Computed values

With PBE0-D3(BJ)//ωB97X-D3(BJ), we obtain for dissociative ionization of gaseous Rh(NH2)2 by electron impact to give Rh(NH2) + NH2⁺ + 2 e⁻ (remark: not checked against measurements) a thermochemical reaction threshold ΔE(0 K) of 13.92 eV.
With DFT-r2SCAN, we obtain for C on O's site in ZrO2 (Pca21) (on the 4a site with 3 Zr + 1 O neighbours at a mean 2.23 Å) an on-site magnetic moment of C in the +3 charge state, integrated over the PAW sphere of 0.32 μB, an on-site magnetic moment of C in the +1 charge state, integrated over the PAW sphere of 0.32 μB and an on-site magnetic moment of C in the -1 charge state, integrated over the PAW sphere of 0.35 μB.
Calculations on AlCpI adsorbed on Al-terminated Al3Ti(110) with rev-vdW-DF2 (remark: this method missed its lab check) yield a formation energy relative to Al(s), CH4(g), HI(g) and H2(g) of 3.09 eV.
With HSE06 on r2SCAN geometries, we obtain for an O vacancy (charge +1; the missing O was bonded to 3 In; nearest metals In at 2.1 Å, In at 2.2 Å, In at 2.3 Å, Zn at 2.9 Å and Ga at 3.4 Å) in amorphous InGaZnO4 (cooled at 3 K/ps) (remark: not checked against measurements; a learned potential made the glass; this form is never the stable one in HSE06) a standard deviation of the full EPR spectrum due to In, Ga and H hyperfine splittings of 294.7 mT, a standard deviation of the full EPR spectrum due to In, Ga and H hyperfine splittings excluding the largest-contributing nucleus of 83.7 mT and an effective fraction of the ~170-atom cell over which the spin is delocalised (participation ratio) of 0.057.
With HSE06 + one-dimensional multiphonon theory, we obtain for the point defect V_Al in AlN (spin state with total moment 2 μB for defect charge +1 and 3 μB for defect charge 0) (remark: may be a broken-symmetry spin state; such values missed their lab check badly, and real capture can be far faster) a σ_p (direct multiphonon, 300 K, q = 0) of 3.9e-16 cm², a σ_p (direct multiphonon, 150 K, q = 0) of 4.2e-16 cm², a σ_p (direct multiphonon, 450 K, q = 0) of 4.5e-16 cm², a hole trapping coefficient at room temperature via direct multiphonon emission, trap charge state 0 prior to capture of 3.6e-09 cm³/s and a thermal activation energy of σ_p near 300 K, hole capture by the defect in charge state 0 of 0.00 eV.
Calculations on the point defect W_Ga in beta-Ga2O3 (charge +2, spin 1/2, on the Ga site with 6 O at a mean 2.00 Å, about Cs symmetry, nucleus: O with 3 Ga at 1.91 to 2.12 Å and 1 W at 2.07 Å, 2.07 Å from the atom with the most spin, mean of 2 alike) with r2SCAN on HSE06 geometries yield a ¹⁷O NQCC of -2.09 MHz and an atomic spin population (Voronoi partitioning) of 0.038 electrons.
Calculations on O adlayer on the Al-terminated Al3Ta(110) surface (supercell area of 1.4 nm²) with rev-vdW-DF2 (remark: the surface itself rearranges; at best metastable in rev-vdW-DF2; lies above a mixture of thinner and denser layers in rev-vdW-DF2; may be far too high, as forms that rebuild the surface were set aside) yield an electron work function at a surface coverage of 18.6 nm⁻² of 5.18 eV, a mean Bader partial charge summed over each adsorbate, at 18.6 adsorbates per square nanometer of -1.63 e, an electron work function at a surface coverage of 19.4 nm⁻² of 5.76 eV and a mean Bader partial charge summed over each adsorbate, at 19.4 adsorbates per square nanometer of -1.62 e.
Calculations on the aqueous cleavage of the Si-N bond of Si(OSiH3)2(NH2)-NHSiH3 (a cluster model of silicon oxynitride) by F⁻ (3 further explicit waters, etchant at 1 mol/L, associative path) with r2SCAN-D4/SMD//B3LYP-D4 (remark: this method missed its lab check) yield a G(reactant complex) − G(separated reactants) at 25 °C of 26.7 kJ mol⁻¹, a Gibbs free energy of the first transition state (Si-F bond formation) relative to the separated reactants at 25 °C of 36.4 kJ mol⁻¹, a ΔG of the first intermediate (adduct) vs. separated reactants at 25 °C of 19.1 kJ mol⁻¹, a Gibbs energy ΔG of transition state 2 (transfer of hydrogen) relative to the infinitely separated reactants at 25 °C of 34.1 kJ mol⁻¹, a free energy of intermediate 2 (an adduct) with respect to the isolated reactants at 25 °C of 29.2 kJ mol⁻¹ and a Gibbs energy at 25 °C of the third activated complex (formation of the Si–O bond and transfer of hydrogen) taking the separated reactants as zero of 73.0 kJ mol⁻¹.
Calculations on copper at the boron position in zinc-blende BN (dopant-favourable growth limit, (Δμ_Cu, Δμ_B) = (0, -1.6) eV with respect to the elements) with r2SCAN with HSE06 band edges (remark: not converged with the cell's size; not checked against measurements) yield a formation energy E_f of the defect with charge +2 for a Fermi level at the top of the valence band of 5.96 eV, a formation energy E_f of the defect with charge +1 for a Fermi level at the top of the valence band of 5.64 eV, a formation energy E_f of the defect with charge 0 for a Fermi level at the top of the valence band of 6.80 eV, a formation energy E_f of the defect with charge -1 for a Fermi level at the top of the valence band of 9.13 eV, a formation energy E_f of the defect with charge -2 for a Fermi level at the top of the valence band of 12.98 eV and a formation energy (E_F = E_g/2) of 6.24 eV.
With r2SCAN+rVV10, we obtain for Si(111), with one H on each top Si atom, after replacing 5.2 H per nm² by Cl (1.15 nm² cell) a mean Bader charge of added Cl bonded to 1 Si of -0.76 e and a d(Cl-Si), mean for added Cl bonded to 1 Si of 2.071 Å.
With scalar-relativistic r2SCAN, we obtain for a single gas-phase pair of neutral Be and Pd atoms (lowest-lying state found, unrestricted orbitals) a ⟨S²⟩ value at R = 0.125 Å of 2.00, a ⟨S²⟩ value at R = 0.15 Å of 2.00, a ⟨S²⟩ value at R = 0.2 Å of 2.00, a ⟨S²⟩ value at R = 0.25 Å of 0.00, a ⟨S²⟩ value at R = 0.3 Å of 0.00 and a ⟨S²⟩ value at R = 0.35 Å of 0.00.
Calculations on an O vacancy near the interface of amorphous Al2O3 on bixbyite In2O3(001) (2.4 Å into the bixbyite In2O3 from interface 1, total charge 0, reaction: the O vacancy + H2 → 2 H on its cations) with RPBE (remark: one path at one site in one model; the products have a lower arrangement; not checked against measurements) yield an energy of the reaction-path end point relative to the neutral site and H2 at infinite separation of 1.44 eV.
With DFT-r2SCAN, we obtain for ScPdSn (P-62c, no. 190) a unit cell dimension a of 7.491 Å and a lattice constant c of 7.193 Å. In experiments on it, a = 7.475 Å (X-ray diffraction).
With r2SCAN-D4//ωB97X-D3(BJ), we obtain for the gas-phase DEA channel Si(SiH3)3 + e⁻ → Si(SiH3)2⁻ + SiH3 (remark: not checked against measurements) a thermochemical reaction threshold ΔE(0 K) of 0.52 eV.
With DFT-PBEsol, we obtain for the step running along the [1-11] direction on the (110) facet of RuAl (Pm-3m, no. 221) (unreconstructed monatomic step, vicinal (3 2 -1) surface, terrace width 6.1 Å, Ru atom with coordination number 12 (cutoff 3.09 Å)) an atomic shift from the bulk-truncated position perpendicular to the vicinal plane (positive toward the vacuum) of 0.13 Å, an average bond length change relative to bulk of 0.5 % and an ε_d − E_F (occupied states only) of -2.16 eV.
With DFT-r2SCAN, we obtain for the point defect Mo_Hf in monoclinic HfO2 (spin state with total moment 0 μB for defect charge +2 and 1 μB for defect charge +1) (remark: this method missed its lab check) an ε(2+/+) − E_v of 1.43 eV and an E_c − ε(2+/+) of 3.16 eV.